Ca substituting for Y in Y2WO6 [P42/mnm] (1 in 8) was studied in WC, where its calculated maximum gap around the Fermi energy equals 2.647 eV and its calculated E_LUMO − E_HOMO equals 0.000 eV.
Within vdW-DF3-opt2, AuAg₂Sn₂ [#107] is found to have a DOS within ~0.4 eV of E_F of 0.366 states/eV per atom.
ordered Mg₀.₂Hg₀.₄Zn₀.₄Te(100) surface [#44] (8.9 Å film) was studied in HSE06, where its calculated electronic band gap equals 1.7 eV.
Within HSE12s, the neutral germanium self-interstitial (Geᵢ) in Ca₂Ir₃PdGe₄ [#115] (30-atom cell) is found to have a DOS within ~0.4 eV of E_F of 0.385 states/eV per atom.
Within LDA, Pt₂Si₃ [#194] is found to have a DOS within ~0.4 eV of E_F of 0.282 states/eV per atom.
Within LDA, Se substituting for C in Ti2GaC MAX phase [P63/mmc] (1 in 8) (remark: doubtful: it includes the strain energy of another functional's geometry) is found to have an energy of substitution of 2.2 eV.
Within r2SCAN, CsTlF₂(001) surface [#12] (10.8 Å film) is found to have a VBM depth below vacuum of 5.8 eV.
A neutral Ta-on-Nb antisite (site 2 of 2) in TaNb2WS8 [R3m] (36-atom cell, from the pure elements) was studied in SCAN+rVV10 (remark: doubtful: it includes the strain energy of another functional's geometry), where its E_form equals 0.1 eV.
Tin-site tantalum (Ta_Sn) in 2H-SnS₂ [#164] (1 in 9) was studied in optB88-vdW (remark: doubtful: it includes the strain energy of another functional's geometry), where its energy of substitution equals -1.7 eV.
Within HSEsol, the (11-20) surface of NiAg2Cu4 [R3m] (4.0 Å film) (remark: doubtful: it includes the strain energy of another functional's geometry) is found to have a γ_surf of 1.3 J/m2.
C substituting for Se in wurtzite CdSe [P63mc] (1 in 18) was studied in r2SCAN, where its total magnetic moment per cell equals 2 μB.
Within r2SCAN, alpha-Sr2VO4 [I4/mmm] is found to have an a of 3.801 Å, a lattice parameter c of 12.72 Å, a theoretical density of 5.243 g/cm^3, a ⟨d_NN⟩ of 2.100 Å and a shortest interatomic distance d_min of 1.901 Å. In experiments on it, a = 3.834, c = 12.587 Å (diffraction).
Within HSE06, Si substituting for Sb in NaGeSb [P63mc] (1 in 8) (remark: doubtful: it includes the strain energy of another functional's geometry) is found to have an energy of substitution of 0.9 eV.
Within r2SCAN, Fe₂Co₂Al₇(100) surface [#12] (8.9 Å film) is found to have a γ_surf of 2.2 J/m2.
Within PBEsol, SbGaS₂Te [#9] is found to have a transverse elastic wave velocity in the polycrystal of 1.493 km/s and a Θ_D (elastic) of 163.5 K.
Within LDA (VWN), Pt₅Au(110) surface [#123] (9.9 Å film) (remark: doubtful) is found to have a DOS within ~0.2 eV of E_F of 1.546 states/eV per atom.
Within HSE06, the neutral potassium self-interstitial (Kᵢ) in CsKO [#12] (36-atom cell, from the pure elements) (remark: doubtful: it includes the strain energy of another functional's geometry) is found to have an E_form of 0.6 eV.
A 2D slab of MgCd₂Cl₆ [#12] (3 layers) was studied in HSE06+D3, where its VBM depth below vacuum equals 8.9 eV.
Heusler NbCo₂Al(110) surface [#225] (6.3 Å film) was studied in PBEsol (remark: doubtful), where its largest local magnetic moment (spin contribution) equals 0.281 μB.
Within PBEsol, Ti₃Te [#221] is found to have a volume per atom of 17 Å³/atom.
Mg₅Rh₄Pt(110) surface [#123] (6.6 Å film) was studied in HSE06, where its workfunction equals 4.4 eV.
A neutral vacant silicon site (Va_Si) in HfMoSi [#62] (24-atom cell) was studied in r2SCAN, where its DOS within ~0.4 eV of E_F equals 0.474 states/eV per atom.
Within PBEsol, YScInN₃(010) surface [#59] (7.1 Å film) is found to have an electron affinity (EA) of 2.7 eV.
LaRuNAs [#129] was studied in PET-OMat-S (machine-learned potential), where its frequency of the lowest Γ-point optical mode (negative values denote imaginary frequencies) equals 71.38 cm-1.
Within HISS, Sr₅AgZn₄(101) surface [#123] (14.9 Å film) is found to have a calculated electronic band gap of 0.0 eV.
Within rVV10, a 2D slab of ordered W₀.₇₅Mo₀.₂₅STe [#8] (2 layers) is found to have an energy of cleavage of 0.4 J/m2.
Si₄GeCSn₂ [#6] was studied in HSE06, where its calculated electronic band gap equals 0.0 eV.
Strontium-site tantalum (Ta_Sr) in Sr₂Pd₃ [#15] (1 in 12) was studied in rev-vdW-DF2 (remark: doubtful: it includes the strain energy of another functional's geometry), where its energy of substitution equals 2.8 eV.
Within OFR2, neutral interstitial hydrogen (Hᵢ) in Ba₃Hf₂MnO₉ [#164] (30-atom cell, from the pure elements) (remark: doubtful: it includes the strain energy of another functional's geometry) is found to have an E_form of 0.8 eV.
Copper-site cobalt (Co_Cu) (9-fold site) in SrNi₄Cu₈ [#139] (12.5% Co) was studied in optB88-vdW, where its DOS within ~0.4 eV of E_F equals 0.813 states/eV per atom, its DOS spin polarization near E_F equals -32.36 %, its total magnetic moment per cell equals 1.91 μB and its largest local magnetic moment (spin contribution) equals 1.443 μB.
A sheet of V2Te3 [C2/m] (1 layer) was studied in r2SCAN+D3(BJ), where its DOS within ~0.2 eV of E_F equals 0.514 states/eV per atom.
Within SevenNet-0 (machine-learned potential), PdPtNi₂Si₄ [#6] is found to have a formation enthalpy of -0.6 eV/atom.